Simulation summary

Task: estimate the r²SCAN+D3(BJ) result for copper(II) metasilicate (CuSiO3) in Pmma (+1% biaxial strain in (001), no Poisson relaxation) (remark: not the ground state).
Answer: computed energy gap 1.38 eV
As measured, unstrained CuSiO3 (dehydrated dioptase, R-3) has a band gap of 3.52 eV (powder, 300 K, UV-VIS reflectance).

Task: estimate the r2SCAN result for HfMoSn in I4/mmm (on the lattice of HfNbSn).
Answer: computed energy gap 0.00 eV

Task: estimate the AM05 result for BaCaW2S8 in I-4 (remark: doubtful).
Answer: mean electronic dielectric constant ε_∞ 6.188 and mean long-wavelength refractive index 2.487

Q: What does HSE06 give for InAgSb in Fmmm?
A: The computed energy gap is 0.00 eV.

Task: estimate the MS-B86bl result for IrKS2 in R-3m.
Answer: atomic volume 24.2 Å³/atom

Task: estimate the r2SCAN result for ordered Zr0.75Hf0.25Zn in P4/mmm.
Answer: mass density 8.155 g cm⁻³, mean distance to the closest neighbouring atom 2.860 Å, a 3.310 Å, lattice parameter c 13.27 Å and average Zr-site bond length (8 nearest neighbors) 2.879 Å

Q: What does r2SCAN give for Hf4O2AsTe in P-6m2?
A: The atomic volume is 16.5 Å³/atom.

Task: estimate the r2SCAN result for InCd2SbO6 in R3.
Answer: formation energy -1.56 eV atom⁻¹